Cs2 F12 Sc3 Tl1 in R-3m
functional: r2SCAN
theoretical minimum direct band gap: 5.44 eV
bandgap calculated with spin–orbit coupling (SOC): 5.41 eV

Br6 Ca1 K1 Pr1 in P-31c
functional: HSE06
remark: 4f levels left out
theoretical minimum direct band gap: 5.46 eV

I3 K2 Tl1 in Immm
functional: HSE06
theoretical minimum direct band gap: 4.04 eV
bandgap calculated with spin–orbit coupling (SOC): 3.50 eV
theoretical Eg^dir (with SOC): 3.51 eV

Cs3 N3 Os1 in P6_3/m
functional: HSE06
theoretical minimum direct band gap: 3.21 eV
bandgap calculated with spin–orbit coupling (SOC): 3.19 eV
theoretical Eg^dir (with SOC): 3.19 eV

RbAg2NbCl8 in P-1
functional: HSE06
theoretical minimum direct band gap: 1.04 eV
bandgap calculated with spin–orbit coupling (SOC): 1.03 eV

Br6 Na1 Rb1 Zn2 in C2/c
functional: HSE06
theoretical minimum direct band gap: 4.69 eV
bandgap calculated with spin–orbit coupling (SOC): 4.61 eV

C17H22N2O2 in P1
functional: HSE06
theoretical minimum direct band gap: 4.85 eV
bandgap calculated with spin–orbit coupling (SOC): 4.45 eV

SrNiIO6 in C2
functional: HSE06
theoretical minimum direct band gap: 2.49 eV
bandgap calculated with spin–orbit coupling (SOC): 2.37 eV

NaOH·4H2O in C2
functional: HSE06
theoretical minimum direct band gap: 6.65 eV
bandgap calculated with spin–orbit coupling (SOC): 6.47 eV

Ge(N2H6)F6·H2O in Pnma
functional: r2SCAN+rVV10
theoretical minimum direct band gap: 6.79 eV

Al2 As4 Sr3 in C2/c
functional: HSE06
theoretical minimum direct band gap: 1.78 eV
bandgap calculated with spin–orbit coupling (SOC): 1.75 eV

Mn1 O12 P3 Ti1 Zn1 in Cc
functional: HSE06
theoretical minimum direct band gap: 2.83 eV

B2 O6 W1 in C2/m
functional: HSE06
theoretical minimum direct band gap: 2.97 eV
bandgap calculated with spin–orbit coupling (SOC): 2.93 eV
theoretical Eg^dir (with SOC): 2.93 eV

Rb3NbPo2Se2 in Fmm2
functional: HSE06
theoretical minimum direct band gap: 1.83 eV
bandgap calculated with spin–orbit coupling (SOC): 1.47 eV
theoretical Eg^dir (with SOC): 1.47 eV

CH6MnN10 in P2_1/c
functional: HSE06
theoretical minimum direct band gap: 4.15 eV

Ba5 P4 in Pnma
functional: HSE06
theoretical minimum direct band gap: 1.72 eV
bandgap calculated with spin–orbit coupling (SOC): 1.56 eV

ScIn2NpO8 in Cmmm
functional: HSE06
theoretical minimum direct band gap: 2.31 eV
bandgap calculated with spin–orbit coupling (SOC): 2.00 eV
theoretical Eg^dir (with SOC): 2.01 eV

Cs3KCd2Cl8 in P-3m1
functional: HSE06
theoretical minimum direct band gap: 5.53 eV
bandgap calculated with spin–orbit coupling (SOC): 5.49 eV

S6 Sb2 U1 in C2/m
functional: HSE06
theoretical minimum direct band gap: 1.38 eV
bandgap calculated with spin–orbit coupling (SOC): 0.83 eV
theoretical Eg^dir (with SOC): 1.13 eV

Cl8 In2 Pa1 Tl1 in P2/m
functional: HSE06
theoretical minimum direct band gap: 1.82 eV
bandgap calculated with spin–orbit coupling (SOC): 1.64 eV
theoretical Eg^dir (with SOC): 1.65 eV

C2H4O6P2Sn2 in P2_1/c
functional: HSE06
theoretical minimum direct band gap: 4.75 eV
bandgap calculated with spin–orbit coupling (SOC): 4.72 eV
theoretical Eg^dir (with SOC): 4.74 eV

Cd1 H1 I1 S1 in Pmn2_1
functional: r2SCAN+rVV10
theoretical minimum direct band gap: 2.04 eV
bandgap calculated with spin–orbit coupling (SOC): 1.70 eV

Ac2 I1 K1 O8 in P2/m
functional: HSE06
theoretical minimum direct band gap: 3.96 eV
bandgap calculated with spin–orbit coupling (SOC): 3.74 eV
theoretical Eg^dir (with SOC): 3.96 eV

Li1 O5 V2 in Pmn2_1
functional: HSE06
theoretical minimum direct band gap: 2.70 eV

Li1 O5 P1 Te1 in P-1
functional: r2SCAN
theoretical minimum direct band gap: 4.38 eV
bandgap calculated with spin–orbit coupling (SOC): 4.27 eV

B3 O6 Y1 in Ibam
functional: GW (G₀W₀@r2SCAN)
theoretical minimum direct band gap: 8.51 eV
QP weight at the VBM: 0.81
quasiparticle weight at the conduction band minimum: 0.86
bandgap calculated with spin–orbit coupling (SOC): 8.24 eV
theoretical Eg^dir (with SOC): 8.51 eV

F8 Hg2 Rb1 Y1 in C2/m
functional: r2SCAN
theoretical minimum direct band gap: 3.15 eV
bandgap calculated with spin–orbit coupling (SOC): 2.94 eV

B5 La1 O10 Zn1 in P2_1/c
functional: HSE06
theoretical minimum direct band gap: 7.22 eV
bandgap calculated with spin–orbit coupling (SOC): 7.13 eV

KI in Fm-3m
functional: HSE06
theoretical minimum direct band gap: 5.03 eV
bandgap calculated with spin–orbit coupling (SOC): 4.69 eV
theoretical Eg^dir (with SOC): 4.69 eV
experimental value: band gap 6.0 eV (rocksalt), band gap 6.1 eV

C7H16NPSi in P2_1/m
functional: HSE06
theoretical minimum direct band gap: 3.85 eV
bandgap calculated with spin–orbit coupling (SOC): 3.77 eV

Fe1 Hf1 O12 S3 in Cc
functional: HSE06
theoretical minimum direct band gap: 3.86 eV
bandgap calculated with spin–orbit coupling (SOC): 3.80 eV

MgNi(OH)2Cl2 in P3m1
functional: HSE06
theoretical minimum direct band gap: 5.02 eV